DFT results

cubic NbNi$_3$ in Pm-3m, #221 (at 7.5 GPa) was studied in RPBE, where its total magnetic moment per atom equals 0.2 μB per atom.
Within vdW-DF-C09, monoclinic CoAu$_2$AgSn$_4$ in P2/m, #10 (+1% uniaxial strain along [010]) is found to have a total magnetic moment per atom of 0.0 μB per atom.
monoclinic VPtS$_4$ in P2/m, #10 (on the lattice of VPtSe4) was studied in DFT (PBE), where its mean density of states in a window of roughly ±0.2 eV centred on E$_F$ equals 0.482 states/eV per atom, its spin polarisation near the Fermi level equals 65.10 % and its maximum site-projected spin moment equals 1.592 Bohr magnetons.
Within DFT (PBEsol), Sc2Pt8GaSb in R3m (at 3 GPa) is found to have a unit-cell edge length a of 5.233 angstrom, a unit-cell edge length c of 25.89 angstrom, a density ρ of 14.94 g/cm³, an average distance from each atom to its closest neighbor of 2.689 angstrom, a min. Sc–1NN distance of 2.840 angstrom and a maximum distance from Sc to its first-shell neighbors of 3.477 angstrom.
orthorhombic SiGe in Pmna, #53 (+3% shear strain between [100] and [010]) was studied in GFN1-xTB (tight binding), where its energy relative to the unstrained structure equals 1.991 meV atom⁻¹ and its shear stress component equals 0.914 GPa.
Within MS2, ScNi2Si2 in I4/mmm is found to have a mean density of states in a window of roughly ±0.2 eV centred on E$_F$ of 0.690 states/eV per atom.
Within r2SCAN meta-GGA, orthorhombic SnHgSeTe in Pmm2, #25 (+1.5% uniaxial strain along [010]) is found to have a volume of 29 Å³ per atom.
monoclinic Ga$_5$AlNSb$_5$ in Cm, #8 was studied in SevenNet-0 (machine-learned potential) (remark: without LO-TO splitting), where its highest-frequency Γ mode without LO–TO splitting equals 369 cm^-1.
Within SevenNet-0 (machine-learned potential), orthorhombic BaTiO$_3$ is found to have a relative total energy (Pm-3m phase taken as zero) of -13.27 meV atom⁻¹.
Within DFT (PBE), trigonal In$_2$GaN$_2$As in P3m1, #156 (+1% uniaxial strain along [0001]) is found to have an energy relative to the unstrained structure of 0.776 meV atom⁻¹ and an applied uniaxial stress (σ > 0 for tension) of 1.420 GPa.
Within DFT (PBE), rhombohedral Sc$_4$In$_2$AlN$_7$ in R3m, #160 (-0.75% uniaxial strain along [0001]) is found to have a strain averaged over the two transverse directions of 0.140 %.
Within GFN1-xTB (tight binding), trigonal W$_2$S$_3$Se in P3m1, #156 is found to have a volume of 17 Å³ per atom.
orthorhombic Si$_3$GeSn$_2$ in Imm2, #44 was studied in DFT (PBEsol), where its maximum distance from Si to its first-shell neighbors equals 2.578 angstrom.
Within PBE+D3, trigonal InAlPAs in P3m1, #156 is found to have a calculated minimum direct band gap of 0.840 eV.
Within DFT (PBE), cubic Ba$_3$CaH$_8$ in Pm-3m, #221 is found to have a directionally averaged hole effective mass (harmonic mean) of 0.379 m_e, a polycrystalline shear modulus in the Voigt-Reuss-Hill approximation of 19.82 GPa, a Young's modulus (Voigt–Reuss–Hill average) of 48.95 GPa, an elastic modulus C$_{11}$ of 57.14 GPa and an elastic modulus C$_{12}$ of 17.63 GPa.
ReO3-type MoO$_3$ in Pm-3m, #221 was studied in r²SCAN+SOC, where its bulk elastic modulus equals 231 GPa.
H2NiO2 in P-3m1 (at 2 GPa) was studied in LDA+U, where its total magnetic moment per atom equals 0.4 μB per atom.
Within DFT (PBEsol), monoclinic GaAlAs$_2$ in Cm, #8 is found to have a min. Al–1NN distance of 2.456 angstrom and a maximum distance from Al to its first-shell neighbors of 2.469 angstrom.
Within DFT (PBE), monoclinic Pt$_2$PdNiSi$_4$ in Pm, #6 is found to have a volume of 15 Å³ per atom.
Within DFT (PBEsol), tetragonal TaVO$_4$ in P-42$_1$m, #113 is found to have a total magnetic moment per atom of 0.3 μB per atom.
tetragonal YPaO$_4$ in I4$_1$/amd, #141 was studied in DFT (PBEsol), where its conduction-band effective mass equals 2.06 m_e.
Experiment gives unstrained SnO2 (rutile, P42/mnm) a band gap of 3.8 eV (powder, UV-vis-NIR diffuse reflectance). cassiterite (SnO$_2$) (+1.5% biaxial strain in the (001) plane, other dimensions held) was studied in LAK, where its calculated minimum direct band gap equals 1.397 eV.
rhombohedral Li$_2$VNbO$_6$ in R-3, #148 was studied in TPSS, where its calculated minimum direct band gap equals 1.480 eV.
Within r2SCAN meta-GGA, monoclinic HfMoZrWO$_8$ in P2, #3 is found to have a total magnetic moment per atom of 0.2 μB per atom.